Computed values

NiCo2Fe3 in P3m1, No. 156, (11-20) slab, film 6.1 angstroms in thickness
functional: r²SCAN
remark: not the ground state
D(E) averaged from about 0.2 eV below to about 0.2 eV above EF: 0.702 states/eV per atom
spin polarisation near the Fermi level: -60.85 %
largest single-site spin moment (m_max): 3.223 Bohr magnetons

FeMn2Ge in F-43m, No. 216, (110) slab, film 4.0 angstroms in thickness
functional: HISS
D(E) averaged from about 0.2 eV below to about 0.2 eV above EF: 0.229 states/eV per atom
spin polarisation near the Fermi level: -9.38 %
largest single-site spin moment (m_max): 4.355 Bohr magnetons

GaZn2CuSr in Imm2, No. 44
functional: GGA-PBEsol
D(E) averaged from about 0.2 eV below to about 0.2 eV above EF: 0.511 states/eV per atom
isotropic shear modulus μ (Hill approximation): 27.33 GPa
polycrystalline Young's modulus (Hill): 71.72 GPa
VRH Poisson's ratio: 0.312
longitudinal sound speed in the polycrystalline material: 4.027 km s⁻¹
transverse acoustic velocity vT in polycrystalline form: 2.105 km s⁻¹

AlCoTi in Cmcm, No. 63, (001) slab, film 4.0 angstroms in thickness
functional: GGA-PBEsol
D(E) averaged from about 0.2 eV below to about 0.2 eV above EF: 1.281 states/eV per atom

SnHgCa, (10-10) surface slab, ~8 Å thick, outermost Hg replaced by Au
functional: r²SCAN
D(E) averaged from about 0.2 eV below to about 0.2 eV above EF: 0.468 states/eV per atom

PtEuGe3 in I4mm, No. 107, (100) slab, film 8.9 angstroms in thickness
functional: GGA-PBEsol
remark: doubtful
D(E) averaged from about 0.2 eV below to about 0.2 eV above EF: 1.121 states/eV per atom

MoWNbTa in P4mm, No. 99
functional: GGA-PBEsol
D(E) averaged from about 0.2 eV below to about 0.2 eV above EF: 0.613 states/eV per atom
average band velocity magnitude at EF: 7.173 10⁵ m/s
isotropic shear modulus μ (Hill approximation): 86.89 GPa
polycrystalline Young's modulus (Hill): 233.4 GPa
single-crystal elastic constant C11: 409.4 GPa
single-crystal elastic constant C12: 170.0 GPa
lab value: MoWNbTa (alloy, Im-3m): Young's modulus 220 GPa (296 K, static compression test)

Sn2V in I4/mcm, No. 140, (100) slab, film 10.0 angstroms in thickness
functional: BEEF-vdW
D(E) averaged from about 0.2 eV below to about 0.2 eV above EF: 1.132 states/eV per atom

SnAgLu in P63mc, No. 186, (10-10) slab, film 8.0 angstroms in thickness
functional: GGA-PBEsol
D(E) averaged from about 0.2 eV below to about 0.2 eV above EF: 0.672 states/eV per atom

NiZnYGe2 in I-4m2, No. 119, (100) slab, film 8.0 angstroms in thickness
functional: GGA-PBEsol
D(E) averaged from about 0.2 eV below to about 0.2 eV above EF: 0.554 states/eV per atom

MoIr3Al2 in P4/mmm
functional: LDA
D(E) averaged from about 0.2 eV below to about 0.2 eV above EF: 0.317 states/eV per atom

AuCd-type PtMo
functional: GGA-PBEsol
D(E) averaged from about 0.2 eV below to about 0.2 eV above EF: 0.718 states/eV per atom
average band velocity magnitude at EF: 3.726 10⁵ m/s